Q: What does PET-OMat-S (machine-learned potential) give for MgCdZn$_{2}$Te$_{4}$ [R3m]?
A: The formation energy is -0.56 eV per atom.

Q: What does HSE06 hybrid DFT give for a (110)-oriented CoSn$_{4}$ surface [Ccce] (slab thickness = 8.2 Å) (remark: doubtful: it includes the strain energy of another functional's geometry)?
A: The surface energy is 0.69 J/m².

Task: estimate the GGA-PBEsol result for the (10-10) surface of Hf3Pt2NiAl3 [P-62m] (6.1 Å film).
Answer: surface energy 2.30 J/m²

Task: estimate the BEEF-vdW result for a (010)-oriented Zr$_{3}$Co$_{2}$Ga$_{4}$ surface [C2/m] (slab thickness = 8.1 Å) (remark: doubtful: it includes the strain energy of another functional's geometry).
Answer: surface energy 1.82 J/m²

Q: What does GGA-PBEsol give for $\mathrm{Te_{In}}$ (site 2 of 2) in InSb-IV [Cmcm] (1/12 substitution) (remark: doubtful: the cells may differ in a second way, such as a distortion that only some of them made, so their differences needn't come from the stated change)?
A: The mean distance from the doped site to its 8 nearest neighbours is 3.330 Å.

Q: What does HLE16 give for a (11$\bar{2}$0)-oriented SrZn$_{2}$P$_{2}$ surface [P$\bar{3}$m1] (slab thickness = 4.0 Å)?
A: The ionization potential is 5.16 eV.
Experiment gives SrZn2P2 (P-3m1) an ionisation energy of 5 eV (powder, photoelectron yield spectroscopy).

Task: estimate the WC result for neutral $\mathrm{Ga_{i}}$ in In$_{2}$GaAl$_{3}$Sb$_{6}$ [P3m1] (vs. pure elements, 36 atoms/cell) (remark: doubtful: it includes the strain energy of another functional's geometry).
Answer: formation energy 1.48 eV

Task: estimate the r²SCAN-L result for Ru$_{3}$Ir [Pmmn].
Answer: formation energy -0.05 eV per atom